{"compound": "Ta3As5", "space_group": "Pmmm", "system": "at 8 GPa", "method": "SCAN", "theoretical band gap [eV]": 0.00}
{"compound": "ordered Al0.5Ga0.5P0.5As0.5", "space_group": "Fmm2, No. 42", "method": "PET-OMat-S (machine-learned potential)", "energy relative to the P-4m2 order [meV/atom]": -0.038}
{"compound": "wurtzite gallium monophosphide", "measured": "GaP (wurtzite, P63mc): band gap 2.13 eV (nanostructure, 4 K)", "method": "PBE+D4", "theoretical band gap [eV]": 1.40}
{"compound": "lanthanum orthotantalate (LaTaO4)", "space_group": "P4/mmm, No. 123", "system": "cell parameters taken from LuTaO4", "method": "HSE06", "theoretical smallest direct gap [eV]": 2.990}
{"compound": "niobium(III) nitride (NbN)", "space_group": "Fm-3m, No. 225", "method": "PBE", "density of states within about 0.2 eV of the Fermi level [states/eV per atom]": 0.477}
{"compound": "lead(II) zirconate (PbZrO3)", "space_group": "Amm2, No. 38", "measured": "volume 14.36 Å³/atom (diffraction)", "method": "LDA", "volume [Å³/atom]": 14.1}
{"compound": "HgCd2STe2", "space_group": "Imm2, No. 44", "method": "Stillinger-Weber (force field)", "volume [Å³/atom]": 30.7}
{"compound": "wurtzite mercury(II) telluride", "measured": "HgTe (F-43m): volume 33.50 Å³/atom (diffraction)", "method": "PET-OMAD-S (machine-learned potential)", "volume [Å³/atom]": 34.6}